Computed values

| crystal | symmetry | method | result | observed |
|---|---|---|---|---|
| Rb₂PbNiCl₆ | Fm3̄m, cubic | DFT-HSE06 | maximum magnitude of the atomic-sphere moment μ(Ni) 1.67 μB | - |
| C₁₇H₁₆ClCuN₃O₂ | P2₁, monoclinic | DFT-HSE06 | maximum magnitude of the atomic-sphere moment μ(Cu) 0.70 μB | - |
| Cu2O3 | R-3c | DFT-HSE06 | maximum magnitude of the atomic-sphere moment μ(Cu) 1.05 μB | - |
| C₃₀H₂₆CuN₄O₄ | P1̄, triclinic | DFT-HSE06 | maximum magnitude of the atomic-sphere moment μ(Cu) 0.73 μB | - |
| Co₄IrS₈ | C2/m, monoclinic | DFT-HSE06 | maximum magnitude of the atomic-sphere moment μ(Ir) 0.42 μB | - |
| Fr₂KCu₂Cl₆ | C2/m, monoclinic | DFT-HSE06 | maximum magnitude of the atomic-sphere moment μ(Cu) 0.36 μB | - |
| Mg3MnO2(BO3)2 | C2/m | DFT-HSE06 | maximum magnitude of the atomic-sphere moment μ(Mn) 2.78 μB | - |
| Mg₂Cr₃O₈ | P6₃mc, hexagonal | DFT-HSE06 | maximum magnitude of the atomic-sphere moment μ(Cr) 1.76 μB; maximum magnitude of the atomic-sphere moment μ(O) 0.14 μB | - |
| KZnFeF₆ | Imma, orthorhombic | DFT-HSE06 | maximum magnitude of the atomic-sphere moment μ(Fe) 4.11 μB | - |
| CaNiF5 | P21/c | DFT-HSE06 | maximum magnitude of the atomic-sphere moment μ(Ni) 0.85 μB | - |
| CuV₆O₁₅ | P1, triclinic | DFT-HSE06 | maximum magnitude of the atomic-sphere moment μ(V) 0.67 μB | - |
| LiCrGe2O6 | P21/c | DFT-HSE06 | maximum magnitude of the atomic-sphere moment μ(Cr) 2.42 μB | ordered moment 2.33 μB (monoclinic pyroxene, low-temperature, powder, for Cr, neutron diffraction) |
| Na2Be2F7 | C2/m | DFT-HSE06 | maximum magnitude of the atomic-sphere moment μ(F) 0.45 μB | - |
| CdZnF₅ | C2/c, monoclinic | DFT-HSE06 | maximum magnitude of the atomic-sphere moment μ(Zn) 0.28 μB; maximum magnitude of the atomic-sphere moment μ(F) 0.19 μB | - |
| RbOs₂O₈ | P1̄, triclinic | DFT-HSE06 | maximum magnitude of the atomic-sphere moment μ(Os) 0.17 μB | - |
| Al₂V₂O₇ | C2/c, monoclinic | DFT-HSE06 | maximum magnitude of the atomic-sphere moment μ(V) 0.74 μB | - |
| Sr2ScAs2 | Ibam | DFT-HSE06 | maximum magnitude of the atomic-sphere moment μ(Sc) 0.48 μB | - |
| VPP ((VO)₂P₂O₇) | Pbcn, orthorhombic | DFT-HSE06 | maximum magnitude of the atomic-sphere moment μ(V) 0.73 μB; maximum magnitude of the atomic-sphere moment μ(O) 0.11 μB | - |
| Na₃TiV₃O₈ | C2/m, monoclinic | DFT-HSE06 | maximum magnitude of the atomic-sphere moment μ(V) 1.53 μB | - |
| Li₂CaMnCl₈ | P1̄, triclinic | DFT-HSE06 | maximum magnitude of the atomic-sphere moment μ(Mn) 3.17 μB | - |
| CuMg₃₀TiO₃₂ | P4/mmm, tetragonal | DFT-HSE06 | maximum magnitude of the atomic-sphere moment μ(Ti) 0.68 μB | - |
| BaAlCr₂O₈ | P1, triclinic | DFT-HSE06 | maximum magnitude of the atomic-sphere moment μ(Cr) 0.75 μB | - |
| Bi₂CdRhO₆ | R3, rhombohedral | DFT-HSE06 | maximum magnitude of the atomic-sphere moment μ(Rh) 0.29 μB; maximum magnitude of the atomic-sphere moment μ(O) 0.10 μB | - |
| ZnCo(HPO₃)₂·5H₂O | P1̄, triclinic | DFT-HSE06 | maximum magnitude of the atomic-sphere moment μ(Co) 2.63 μB | - |